Computed values

Q: What does EAM (force field) give for Fe8Ag in I4/mmm, No. 139 (-3.6% equibiaxial strain in (001))?
A: The average volume per atom is 12.0 Å³ per atom.

Task: estimate the MACE-MPA-0 (machine-learned potential) result for Co3Ir in P3m1, No. 156.
Answer: average volume per atom 12.1 Å³ per atom

Task: estimate the DFT (r2SCAN) result for rock-salt NpN (remark: doubtful).
Answer: average volume per atom 15.2 Å³ per atom

When SO2 (Aea2) is measured, the volume is 18.45 Å³/atom (143 K, diffraction).
Task: estimate the r²SCAN+D3(BJ) result for SO2 in Aea2, No. 41.
Answer: average volume per atom 16.9 Å³ per atom

In experiments on CsPbI3 (Pnma), the volume is 44.51 Å³/atom (295 K, diffraction).
Q: What does PET-MAD-S 1.6 (machine-learned potential) give for β-CsPbI3?
A: The average volume per atom is 49.2 Å³ per atom.

Task: estimate the DFT (r2SCAN) result for Sn2GeSi5 in P1, No. 1.
Answer: average volume per atom 23.8 Å³ per atom

In experiments on ScBiO3 (C2), the volume is 13.73 Å³/atom (diffraction).
Q: What does DFT (r2SCAN) give for ScBiO3 in C2/m, No. 12?
A: The average volume per atom is 14.4 Å³ per atom.

Q: What does hybrid DFT (HSE06) give for LaAgIn5 in P4/mmm?
A: The average volume per atom is 26.0 Å³ per atom.

Measurements on TaTe2 (C2/m) find a volume of 26.32 Å³/atom (diffraction).
Task: estimate the rev-vdW-DF2 result for TaTe2 in Fmm2, No. 42.
Answer: average volume per atom 28.3 Å³ per atom

Q: What does rigid-ion Morse (force field) give for Ba2TiSnO6 in P4/mmm, No. 123 (ε_[001] = -0.75%, uniaxial)?
A: The average volume per atom is 13.4 Å³ per atom.

Q: What does DFT (PBEsol) give for Co3Ni2 in R-3m, No. 166?
A: The average volume per atom is 10.4 Å³ per atom.

Task: estimate the DFT (r2SCAN) result for BeAg2SiS4 in C2 (I-4 order).
Answer: average volume per atom 19.1 Å³ per atom